Calculated properties

Within HSE06@PBE, the (001) face of rock salt lithium chloride (space group Fm3̄m) (7.7 Å thick layer) is found to have an ionisation energy of 7.99 eV.
Within GGA-PBEsol, In (space group I4/mmm) is found to have a volume per atom of 25.6 Å^3/atom. In the lab, In (I4/mmm) shows a volume of 25.49 Å³/atom (diffraction).